| crystal | space group | theory | density [g/cm³] | mean distance to the nearest neighbour [Å] | lattice constant a [Å] | mean distance from the Zr site to its 16 nearest neighbours [Å] | lab value |
|---|---|---|---|---|---|---|---|
| C15 ZrV₂ | Fd3̄m, cubic | PBE | 6.455 | 2.749 | 7.352 | 3.082 | density 6.4 g/cm³, a = 7.419 Å (diffraction) |